Simulation summary

Crystal; Symmetry; Case; Method; Remark; Result; experiment
InCsCl3; #225; -; DFT-PBE; -; calculated E_gap 1.58 eV; InCsCl3 (charge-ordered distorted double perovskite, I4/m): optical gap 3.0 eV (300 K, optical absorbance)
Zn2AsBr; -; 2D form, two layers, parallel, Br over As; PBE+D3; doubtful; electron affinity (EA) 4.02 eV; -
MoSe2; -; sheet, two layers, turned 180°, Se over a hollow; DFT (LDA); -; calculated E_gap 1.13 eV; -
AuYGe; #186; -; r²SCAN+rVV10; doubtful: it includes the strain energy of another functional's geometry; formation energy from the elements -0.95 eV per atom; -
W2Nb; #69; -; DFT-PBE; -; calculated E_gap 0.00 eV; -
Mo2TiZrN4; #25; 1 + 1 superlattice; DFT-PBE; -; electronic density of states near the Fermi level (within about 0.4 eV) 0.530 states/eV per atom; -
MoTiC; #156; -; DFT (LDA); -; atomic volume 12.1 A^3/atom; -
ZnSrF4; #123; -; DFT-PBEsol; -; average ε∞ 2.612; -
ZrHfGeSiS2; #115; 2 + 2 superlattice; DFT-PBEsol; -; "density ρ 7.206 g cm⁻³; mean nearest-neighbour (NN) spacing 2.604 Å; lattice parameter along the a axis 3.550 Å; c lattice constant 15.89 Å; average distance between Zr and its 9 nearest neighbours 2.739 Å; average distance between Hf and its 9 nearest neighbours 2.722 Å"; -
Mn2NiCuSb2; P-4m2; -; DFT-PBE; doubtful: it includes the strain energy of another functional's geometry; formation energy from the elements -0.05 eV per atom; -
CoNiP2; P-3m1; -; DFT-r2SCAN; -; electronic density of states near the Fermi level (within about 0.4 eV) 0.539 states/eV per atom; -
InAlGa2N2As2; #156; 1 + 1 superlattice; DFT-PBE; -; atomic volume 18.4 A^3/atom; -
AuTh; #63; -; DFT-r2SCAN; -; electronic density of states near the Fermi level (within about 0.4 eV) 0.901 states/eV per atom; -
Hg2CdZnS2Te2; #156; 1 + 1 superlattice; Stillinger-Weber (force field); -; atomic volume 27.8 A^3/atom; -
SnZrS3Te; #1; 1 + 1 superlattice; PET-OMAD-S (machine-learned potential); -; formation energy from the elements -0.60 eV per atom; -
PdRh; P4/mmm; 1 + 1 superlattice; DFT-PBE; -; "density ρ 11.86 g cm⁻³; mean nearest-neighbour (NN) spacing 2.744 Å; lattice parameter along the a axis 2.752 Å; c lattice constant 3.869 Å; average distance between Pd and its 12 nearest neighbours 2.747 Å; average distance between Rh and its 12 nearest neighbours 2.747 Å"; -
MoGeSi; Cmmm; -; PET-OMat-S (machine-learned potential); -; "Voigt–Reuss–Hill shear modulus 141.4 GPa; E_Hill 334.9 GPa; maximum phonon frequency at Γ (simulation cell) 363.4 1/cm; Voigt-Reuss-Hill Poisson ratio ν_VRH 0.184; longitudinal wave velocity of the polycrystalline aggregate 6.962 km/s; speed of sound (shear waves, polycrystal) 4.332 km/s"; -
MoS2; -; 2D form, two layers, turned 180°, S over a hollow; rev-vdW-DF2; -; ionization potential (IP) 5.63 eV; -
BiSbSe3; -; 2D form, two layers, turned 180°, Se over Se; PBE+D3(BJ); doubtful; electron affinity (EA) 4.99 eV; -
IrGaRe6; #123; 1 + 1 superlattice; DFT-PBE; -; calculated E_gap 0.00 eV; -
InLi2Sb; #123; -; MS2; doubtful: it includes the strain energy of another functional's geometry; formation energy from the elements -0.35 eV per atom; -
SnTiSr2O6; #225; 1 + 1 superlattice; CHGNet 0.3.0 (machine-learned potential); -; atomic volume 13.1 A^3/atom; -
ZrSSe; -; 2D form, two layers, turned 180°, S over Se; HSEsol; -; calculated lowest direct band-gap energy E_dir 1.850 eV; -
HgNb3; #223; -; DFT (LDA); -; electronic density of states near the Fermi level (within about 0.4 eV) 1.252 states/eV per atom; -